DFT results

formula & symmetry & theory & result & experiment \\
\hline
ytterbium yttrium sulfide (YbYS$_{3}$) & Cmcm, orthorhombic & r2SCAN shifted to the HSE06 gap & calculated onset energy in excess of the band gap E$_{g}$ 0.09 eV; photon energy at which the direct absorption coefficient reaches 10 μm⁻¹ 1.83 eV; direct absorption coefficient at 589 nm 59 per μm; ideal solar conversion efficiency of a 0.5 micron thick PV cell without phonon-assisted absorption 26.9 % & - \\
ordered Ba$_{0.5}$Sr$_{0.5}$Bi$_{2}$ & Pm, monoclinic & r2SCAN+rVV10 & elastic tensor component C$_{11}$ 54.3 GPa; elastic tensor component C$_{12}$ 27.1 GPa; elastic tensor component C$_{13}$ 19.6 GPa; elastic tensor component C$_{22}$ 62.0 GPa; elastic tensor component C$_{23}$ 22.7 GPa; elastic tensor component C$_{33}$ 43.7 GPa & - \\
Sc3Ir2Ga9 & Immm & r2SCAN meta-GGA & g(E$_{F}$) 0.25 per eV per atom & - \\
Mg5CoO6 & C2/m & r2SCAN+U & m*$_{DOS}$ (electrons) 19 m_e; conduction-band effective DOS at 300 K 2.1e+21 cm⁻³; energy distance to the next-lowest conduction band with the same spin orientation 1.22 eV; hole effective mass 6.1 m_e; DOS effective mass m*$_{DOS}$ (holes) 10 m_e; effective DOS N$_{v}$ (T = 300 K) 8e+20 cm⁻³ & - \\
KHC$_{3}$O$_{2}$ & P2$_{1}$/c, monoclinic & r2SCAN meta-GGA & calculated band gap E$_{g}$ 2.01 eV & - \\
RbLu(SO$_{4}$)$_{2}$ & P2/c, monoclinic & r2SCAN meta-GGA & average electron effective mass 0.52 m_e & - \\
cesium cerium scandium sulfide (CsCeScS$_{5}$) & Cmcm, orthorhombic & r2SCAN+rVV10 shifted to the HSE06 gap & real part of the refractive index for E ∥ a at 589 nm 2.97; refractive index for 589 nm light polarised parallel to the b-axis 2.76; c-axis refractive index at 589 nm 3.08 & - \\
strontium aluminum germanide (Sr$_{2}$Al$_{7}$Ge) & P4mm, tetragonal & r2SCAN meta-GGA & average interband ε₂ between 800 and 2500 nm 23 & - \\
Cs2Sr2BiAs & P4mm & r2SCAN+rVV10 shifted to the HSE06 gap & long-wavelength index of refraction 2.51; ion-clamped dielectric constant 6.29; n at 589 nm 3.18; birefringence in the long-wavelength limit 0.027; optical birefringence at 589 nm 0.139; photon energy at which the direct absorption coefficient reaches 1 μm⁻¹ 2.00 eV & - \\
MgZrCuZn intermetallic & F-43m, cubic & r2SCAN meta-GGA & orbital-resolved DOS at E$_{F}$ for Zr 4d (eV⁻¹ per Zr atom) 0.92; orbital-resolved DOS at E$_{F}$ for Cu 3d (eV⁻¹ per Cu atom) 0.11; orbital-resolved DOS at E$_{F}$ for Zn 3d (eV⁻¹ per Zn atom) 0.012 & - \\
C$_{13}$H$_{14}$N$_{2}$O$_{5}$S & P-1, triclinic & r2SCAN+rVV10 & energy above the ground-state hull 199 meV/atom; cohesive energy 4.90 eV/atom; calculated density 1.53 g/cc & - \\
C$_{12}$H$_{13}$N$_{5}$O$_{2}$ & P-1, triclinic & r2SCAN+rVV10 shifted to the HSE06 gap & long-wavelength index of refraction 1.88; ion-clamped dielectric constant 3.55; n at 589 nm 2.01; birefringence in the long-wavelength limit 0.587; optical birefringence at 589 nm 0.725; Abbe number 7.2 & - \\
ZrV intermetallic & P4/nmm, tetragonal & r2SCAN meta-GGA & average volume per atom 19.2 Å³/atom & - \\
h-LuFeO$_{3}$ & P6$_{3}$cm, hexagonal & r2SCAN+U & average volume per atom 12.0 Å³/atom & LuFeO3 (Pnma): volume = 10.94 Å³/atom (diffraction) \\
rubidium sodium thallium iodide (RbNa$_{2}$TlI$_{4}$) & P2/m, monoclinic & r2SCAN+rVV10 & energy separation between the two highest valence bands 0.49 eV & - \\
rubidium plutonium fluoride (Rb$_{3}$PuF$_{6}$) & C2, monoclinic & r2SCAN+U & magnetic moment 0.50 μB per atom & - \\
sodium zinc indium chloride (NaZnInCl$_{4}$) & P2$_{1}$/m, monoclinic & r2SCAN+rVV10 & centroid of the occupied Cl 3p PDOS (E$_{VBM}$ = 0) -2.42 eV & - \\
dittmarite-type KMgPO$_{4}$·H$_{2}$O & - & r2SCAN meta-GGA & main component V$_{zz}$ of the EFG tensor at K -1.57 ×10²¹ V/m²; η of the EFG at K 0.12; magnitude of the K quadrupole coupling constant 2.28 MHz; max. NQR freq. (K) 1.15 MHz; main component V$_{zz}$ of the EFG tensor at Mg -0.43 ×10²¹ V/m²; η of the EFG at Mg 0.64 & - \\
rhombohedral RbKAl2Cl8 & R-3 & r2SCAN+rVV10 & average volume per atom 28.7 Å³/atom & - \\
TiNbPt2 & P4/mmm & r2SCAN meta-GGA & plasma frequency 5.94 eV; root-mean-square Fermi velocity 5.85 ×10⁵ m/s; ρ$_{0}$ × λ 8.67 ×10⁻¹⁶ Ω m²; min. plasma freq. 5.93 eV; maximum Drude plasma frequency 5.97 eV; resistivity–mean free path product along the best axis 8.64 ×10⁻¹⁶ Ω m² & - \\
strontium platinum silver germanide (Sr$_{2}$Pt$_{4}$AgGe$_{3}$) & P-4m2, tetragonal & r2SCAN meta-GGA & imaginary part of the interband dielectric function at 0.5 eV 69; imaginary part of the interband dielectric function at 0.75 eV 39; imaginary part of the interband dielectric function at 1 eV 28; imaginary part of the interband dielectric function at 1.25 eV 18; imaginary part of the interband dielectric function at 1.5 eV 17; imaginary part of the interband dielectric function at 2 eV 10 & - \\
Zr$_{3}$Rh$_{2}$IrAl$_{3}$ intermetallic & P-62m, hexagonal & r2SCAN meta-GGA & N(E$_{F}$) with SOC 0.60 per eV per atom; atomisation energy per atom including spin-orbit effects 5.87 eV/atom & - \\
Cs2LiCl3 & C2/c & r2SCAN+rVV10 & average electron effective mass 0.43 m_e & - \\
SrMg3Ir2 & P6/mmm & r2SCAN meta-GGA & C$_{abs}$/V of a small sphere in water (400–700 nm) 20 μm²/μm³; C$_{abs}$/V of a small sphere in water (700–1350 nm) 7.3 μm²/μm³ & - \\